Simulation summary

With HSE03, we obtain for Sb₂RuFeO₆ (space group C2/m) (at p = 20 GPa) a theoretical band gap of 0.00 eV.

Calculations on NaCu₃Ru₂S₆ (space group C2/m) (shear strain of +3.38% between the [100] and [010] directions) with DFT-PBEsol yield a theoretical band gap of 0.00 eV.

Calculations on VNbS4 (space group Cmmm) (at 8 GPa) with rSCAN yield a theoretical band gap of 0.00 eV.

Calculations on BaPbZr₂O₆ (space group Pmm2) with HSE06@PBE yield a theoretical band gap of 4.93 eV.

Calculations on BaSrSb₄O₁₂ (space group P2/m) (under uniaxial strain of +1.5% in the [100] direction) with HSE06@PBE yield a theoretical band gap of 4.56 eV.

Calculations on Mg₃Zn₂O₅ (space group C2/m) (under uniaxial strain of -1.5% in the [001] direction) with DFT-PBEsol yield a theoretical band gap of 2.56 eV.

Calculations on Cd4ZnHgTe6 (space group Pm) (+2.25% uniaxial strain along [010], other dimensions held) with HSE06@PBE yield a theoretical band gap of 1.02 eV.

With hybrid DFT (HSE06), we obtain for Ba₂ZrTiO₆ (space group P4/mmm) (uniaxial ε_[110] = +2.4%, ε_⊥ = 0) a theoretical band gap of 3.08 eV. Measurements on unstrained Ba2ZrTiO6 (alloy, Pm-3m) find a band gap of 3.3 eV (diffuse reflectance).